Computed values

With DFT (r2SCAN), we obtain for Pt4CuAl3 (space group Pmmm, No. 47) (at 1.5 GPa) a V/N of 13.9 Å³/atom.

With DFT (PBEsol), we obtain for ordered InSb0.6As0.4 (space group C2, No. 5) a V/N of 31.9 Å³/atom.

With DFT (r2SCAN), we obtain for Ba2AgAuIn (space group Imm2, No. 44) (+1.2% uniaxial strain along [010]) a V/N of 31.2 Å³/atom.

Experiment gives FeS (P-62c) at ambient pressure a volume of 15.11 Å³/atom (diffraction). With SevenNet-l3i5 (machine-learned potential), we obtain for FeS (space group P-6m2, No. 187) (at 6 GPa) (remark: not the ground state) a V/N of 11.9 Å³/atom.

In experiments on MoS2 (R3m), the volume is 17.68 Å³/atom (diffraction). Calculations on 1T-MoS2 (space group P-3m1, No. 164) with HSE06+D3(BJ) yield a V/N of 16.4 Å³/atom.

Calculations on SrAuGa6 (space group P4/mmm) with optB88-vdW yield a V/N of 21.5 Å³/atom.

With rev-vdW-DF2, we obtain for MoTaS2Se2 (space group P-6m2) (-1.6% biaxial strain in the (0001) plane) a V/N of 19.4 Å³/atom.

With DFT (PBEsol), we obtain for Fe5CoGa2 (space group Pbam) (-1% uniaxial strain along [100]) a V/N of 11.6 Å³/atom.

With MS-B86bl, we obtain for LiLuNiPb (space group F-43m, No. 216) (+1% biaxial strain in the (001) plane) a V/N of 17.6 Å³/atom.

Calculations on MnRh2In (space group P4/mmm, No. 123) (-2% biaxial strain in the (001) plane) with SevenNet-0 (machine-learned potential) yield a V/N of 15.5 Å³/atom.

With SevenNet-0+D3(BJ) (machine-learned potential), we obtain for NaSrHfNbO6 (space group F-43m) (+2% biaxial strain in the (001) plane) a V/N of 13.8 Å³/atom.

Calculations on Cr2PdCu (space group P4/mmm) with HSE12 (remark: doubtful: it relaxed to a cell whose proportions differ from the given one's by over 8%) yield a V/N of 14.9 Å³/atom.